DFT results

Formula, Symmetry, System, Theory, a [angstrom], c [angstrom], Mass density [g/cc], Nearest-neighbor distance averaged over all atoms [angstrom], Smallest first-neighbour distance of niobium [angstrom], d_max from Nb to its first coordination shell [angstrom], lab value
hexagonal NaNbSe2, "P6_3/mmc, No. 194", (0001)-plane biaxial strain: +2.4%, PBEsol, 3.601, 14.65, 5.528, 2.702, 2.628, 2.628, "unstrained NaNbSe2 (P63/mmc): a = 3.476, c = 15.366 Å (diffraction)"